ScZr9In2 (P4/mmm), Pb substituting for In, 1 in 4 | MACE-MPA-0 (machine-learned potential) | substitution energy: 0.32 eV
Ba3CaZn2N2Sb2 (Pm) | r2SCAN meta-GGA | electron effective mass: 0.79 m_e
AuScBa (100) surface (P4/nmm, no. 129), slab thickness = 14.5 Å | rev-vdW-DF2 (remark: doubtful: it includes the strain energy of another functional's geometry) | surface energy: 0.82 J/m2
Zn₂RuZr₃ (P4/mmm, no. 123) | r2SCAN meta-GGA | elastic constant C33: 165.9 GPa | elastic constant C44: 62.92 GPa | Poisson's ratio (Hill average): 0.319 | longitudinal speed of sound in a polycrystal: 5.179 km/s | transverse speed of sound in a polycrystal: 2.670 km/s | elastic Debye temperature: 339.7 K
MgAg2Cu, (100) film, about 10 Å thick ({110} on the underlying tetragonal axes), with Au for the outermost Ag | HSE12s+SOC | density of states within about 0.2 eV of the Fermi level: 0.295 states/eV per atom
Pd₅Y₂SiGe (P4mm, no. 99) | HSE06 hybrid DFT | calculated band gap: 0.00 eV
AgNa₂SbBr₆ (R3, no. 146), neutral bromine vacancy (V_Br) (site 2 of 2), 30-atom host supercell | GGA-PBEsol | net spin moment of the cell: 1 μB | largest spin moment on one atom: 0.381 μB
SnPtS2Se2 (Cm) | HSE06+D3 | calculated band gap: 1.29 eV
AlGa₂Ir₃ (110) surface (P4/mmm, no. 123), slab thickness = 8.5 Å | HSE06 hybrid DFT (remark: doubtful: it includes the strain energy of another functional's geometry) | surface energy: 1.65 J/m2
Ga₃Cs₂ (I4/mmm, no. 139) | PET-MAD-S 1.6 (machine-learned potential) | shear modulus (Hill average): 18.48 GPa | Young's modulus (Hill average): 43.85 GPa | elastic constant C11: 60.41 GPa | elastic constant C12: 4.65 GPa | elastic constant C13: 11.75 GPa | elastic constant C33: 35.82 GPa
GaInYLa, thin (110)-oriented layer, thickness ~8 Å, Tl replacing the outermost In atoms | MGGAC | calculated band gap: 0.00 eV
CrN₂ (11-20) surface (P-6m2, no. 187), slab thickness = 6.7 Å | PBEsol+DMFT | largest lasting moment of a d shell in the paramagnet: 2.878 μB | largest instantaneous moment of a d shell: 3.213 μB
SrPdSb (P63/mmc), (11-20) surface, 4.5 Å film | HSE06 hybrid DFT | work function: 4.16 eV
Ni₂PdPt₂Fe₂ (C2/m, no. 12) | r2SCAN+rVV10 (remark: doubtful: it includes the strain energy of another functional's geometry) | formation energy: -0.18 eV/atom
Sn₂Al₃RuSc₃ (P-62m, no. 189), lutetium-on-scandium substitution (Lu_Sc), substituted fraction x = 1/9 | HSE06 hybrid DFT | substitution energy: 0.01 eV
RhV₄ (010) surface (C2/m, no. 12), slab thickness = 6.2 Å | r2SCAN meta-GGA | density of states within about 0.2 eV of the Fermi level: 1.110 states/eV per atom
AlAu₃Ag₄Cu (Cm, no. 8) | PET-OMat-S (machine-learned potential) | volume: 16.9 Å³/atom
HfZr2NbN4 (R-3m), (11-20) surface, 8.0 Å film | r2SCAN meta-GGA | work function: 3.24 eV
ZnBa₂O₃ (C2/c, no. 15) | SevenNet-l3i5 (machine-learned potential) | formation energy: -2.21 eV/atom
Al₃NiPt₂Hf₃ (10-10) surface (P-62m, no. 189), slab thickness = 18.3 Å | GGA-PBEsol (remark: doubtful) | density of states within about 0.2 eV of the Fermi level: 0.459 states/eV per atom
CoYb₃ (100) surface (Pnma, no. 62), slab thickness = 3.6 Å | r2SCAN+SOC (remark: 4f moments left out) | magnetic moment: 0.28 μB/atom
PbSnS2 (Pmmn), (100) surface, 6.2 Å film | GGA-PBEsol (remark: doubtful) | work function: 4.02 eV [measured: Sn0.5Pb0.5S (alloy, orthorhombic layered (SnS type), Pnma): work function = 4.2 eV (film, (100) face, UPS)]
Cr₂VScO₆ (R3, no. 146), neutral antisite chromium on the scandium sublattice (Cr_Sc), 40-atom host supercell, chemical potentials taken from the elemental phases | HSE06 hybrid DFT | formation energy: 3.39 eV
AgCuK₄Cs₆Sb₄ (P2/m, no. 10) | r2SCAN meta-GGA | energy of mixing from Cs3K2AgSb2 and Cs3K2CuSb2 in the R-3m structure: 0.891 meV/atom
Al₃GaZn₄La₂ (P-4m2, no. 115), neutral aluminum vacancy (V_Al) (5-fold site), 30-atom host supercell | GGA-PBEsol | density of states within about 0.4 eV of the Fermi level: 0.423 states/eV per atom
RhInNa₂O₄ (P2/m, no. 10), cadmium-on-indium substitution (Cd_In), substituted fraction x = 1/4 | r2SCAN+D3(BJ)-ATM | net spin moment of the cell: 1 μB | largest spin moment on one atom: 0.157 μB
CsPbTlCl6 (P312), (11-20) surface, 14.4 Å film | TM (remark: doubtful: it includes the strain energy of another functional's geometry) | surface energy: 0.09 J/m2
MnRb₂Br₄ (I4/mmm, no. 139), cesium-on-rubidium substitution (Cs_Rb), substituted fraction x = 1/8 | vdW-DF-C09 (remark: doubtful: it includes the strain energy of another functional's geometry) | substitution energy: -0.24 eV
PtCoAl3 (P21/m) | SG4 | density of states within about 0.4 eV of the Fermi level: 0.521 states/eV per atom
CuAu₃Mg₂ (010) surface (Cmmm, no. 65), slab thickness = 6.7 Å | MS-B86bl | density of states within about 0.2 eV of the Fermi level: 0.378 states/eV per atom
CuLaMg (P-62m, no. 189), neutral antisite lanthanum on the copper sublattice (La_Cu) (9-fold site), 27-atom host supercell | vdW-DF-cx | density of states within about 0.4 eV of the Fermi level: 0.868 states/eV per atom
NiCo₄ (110) surface (I4/m, no. 87), slab thickness = 3.9 Å | r2SCAN meta-GGA | magnetic moment: 1.68 μB/atom